{"formula": "MgCd4O5", "sg": "C2/m", "xc": "r²SCAN", "computed band gap [eV]": 0.7}
{"formula": "Ge1 S2", "sg": "No. 147", "xc": "HSE06", "computed band gap [eV]": 1.5, "experiment": "Ge1 S2 (phase not stated): band gap 3.4 eV"}
{"formula": "Ag2 Hg1 Sn1 Te4", "sg": "No. 111", "xc": "PBEsol", "computed band gap [eV]": 0.0}
{"formula": "Li1 Se2 Si1", "sg": "No. 13", "xc": "HSE06", "computed band gap [eV]": 2.6}
{"formula": "Ti24O47(O2)", "sg": "Amm2", "xc": "HSE06", "computed band gap [eV]": 3.4}
{"formula": "Ge1 O3 Sr1", "sg": "No. 221", "xc": "DD-RSH-CAM with spin-orbit coupling", "computed band gap [eV]": 3.2, "experiment": "band gap 2.8 eV (cubic perovskite)"}
{"formula": "Au1 Mo14 O77 V13", "sg": "No. 146", "xc": "HSE06", "computed band gap [eV]": 2.3}
{"formula": "F1 H5 In3 O8 Tl1", "sg": "No. 31", "xc": "DD-r²SCANH with spin-orbit coupling", "computed band gap [eV]": 3.7}
{"formula": "C8 Sc3 Zr6", "sg": "No. 156", "xc": "r²SCAN", "computed band gap [eV]": 0.0}
{"formula": "Ag7 Gd1 Se8 Sn3 Te4 Zn1", "sg": "No. 1", "xc": "HSE06", "computed band gap [eV]": 1.1}
{"formula": "Hf1 Se6 Zr2", "sg": "No. 164", "xc": "HSE06", "computed band gap [eV]": 1.1}
{"formula": "As4 Ge5", "sg": "No. 11", "xc": "r²SCAN", "computed band gap [eV]": 1.6}
{"formula": "CoNiBe2", "sg": "Fm-3m", "xc": "r²SCAN", "computed band gap [eV]": 0.0}
{"formula": "T2-MgAl2C2", "sg": "No. 164", "xc": "DD-r²SCANH", "computed band gap [eV]": 2.8}
{"formula": "Al3 As4 K6 Li3 Sb2", "sg": "No. 15", "xc": "r²SCAN+rVV10", "computed band gap [eV]": 1.8}
{"formula": "Cl8 In2 Mg3", "sg": "No. 166", "xc": "r²SCAN+rVV10", "computed band gap [eV]": 3.5}
{"formula": "C1 Fe3", "sg": "No. 182", "xc": "r²SCAN", "computed band gap [eV]": 0.0, "experiment": "C1 Fe3 (Pnma): band gap 0 eV (a metal, no gap)"}
{"formula": "VMnP", "sg": "P4/nmm", "xc": "HSE06", "computed band gap [eV]": 0.0}
{"formula": "K2S", "sg": "Fm-3m", "xc": "r²SCAN+rVV10", "computed band gap [eV]": 2.7}
{"formula": "Gd12Ga4O23", "sg": "Pm", "xc": "HSE06", "computed band gap [eV]": 3.5}
{"formula": "Cu1 K1 Pt1 S3", "sg": "No. 12", "xc": "r²SCAN", "computed band gap [eV]": 1.1}
{"formula": "F3 O3 Re1 Zn1", "sg": "No. 31", "xc": "r²SCAN+rVV10", "computed band gap [eV]": 3.7}
{"formula": "Ag2 Ba1 Hf1 S4", "sg": "No. 23", "xc": "r²SCAN", "computed band gap [eV]": 1.4}
{"formula": "N1 Na1 Te1 Zr1", "sg": "No. 129", "xc": "HSEsol", "computed band gap [eV]": 0.2}
{"formula": "Mg9W12(OH)2S24Cl16", "sg": "P3", "xc": "r²SCAN", "computed band gap [eV]": 2.0}
{"formula": "Cu12 K3 Rb1 Se8", "sg": "No. 164", "xc": "DD-r²SCANH with spin-orbit coupling", "computed band gap [eV]": 2.5}
{"formula": "Bi3 Ge1 Mo1 O12 V1", "sg": "No. 3", "xc": "HSE06", "computed band gap [eV]": 3.0}
{"formula": "Ge1 Ni6 Se2", "sg": "No. 189", "xc": "HSE06", "computed band gap [eV]": 0.0}
{"formula": "Si19C20", "sg": "P31m", "xc": "DD-r²SCANH", "computed band gap [eV]": 3.0}
{"formula": "C3 In1 K5 N6", "sg": "No. 1", "xc": "HSE06", "computed band gap [eV]": 3.6}
{"formula": "Ga1 Nb1 O48 Si22", "sg": "No. 5", "xc": "HSE06", "computed band gap [eV]": 4.9}
{"formula": "O6 Pt3 Zn1", "sg": "No. 65", "case": "start: r²SCAN", "xc": "GW (G₀W₀@r²SCAN)", "computed band gap [eV]": 1.2}